DFT (r2SCAN) predicts that Na₂Zn₃F₈ (space group C2/m) has a magnetic moment per atom of 0.0 μB/atom. an estimate of Ce³⁺'s light (r²SCAN+U ΔSCF and a learned potential's force constants) gives Gd₂Si₂O₇ (space group P2₁/c) an estimated ΔE_Stokes(Ce³⁺) of 0.30 eV and an estimated FWHM of each of the two Ce³⁺ emission bands at 300 K of 228 meV. DFT (r2SCAN) predicts that Cs2RuO4 (space group Pnma) has a D_calc of 4.51 g/cm³, an E_compound − E_competing phases of -60 meV per atom and an E_coh per atom of 4.22 eV per atom. G₀W₀@r²SCAN gives HgRe₂O₈ (space group P3̄m1) a calculated G₀W₀ gap of 5.66 eV. DFT (r2SCAN) predicts that Cu₂HgGeS₄(010) (space group Pc) has an E_surf of 0.3 J/m². RPBE predicts that ScNbNi₆(0001) (space group P6₃/mmc) (remark: on the ScNi3 side of (0001), with the saddle 0.07 eV below the gas) has a DFT-RPBE H₂O dissociation barrier starting from the gas-phase molecule of 0.00 eV. DFT (r2SCAN) predicts that the (001) surface of Cs3PrO3 (space group C2/m) has an E_surf of 0.2 J/m². DFT (r2SCAN) predicts that LuBi₁₅O₂₄(101̄) (space group P1) has an E_surf of 0.2 J/m². r²SCAN+rVV10 gives Ca2CuGe2 (space group C2/m) a bulk modulus of 64 GPa. DFT (r2SCAN) predicts that Ti6ON5 (space group C2/m) has a bulk modulus of 277 GPa. r²SCANh predicts that MgIn₂Te₄ (space group I4̄) has an E_form of -0.7 eV per atom. DFT (r2SCAN) predicts that Sr₂F₅(121) (space group Ibam) has a work function φ of 8.3 eV.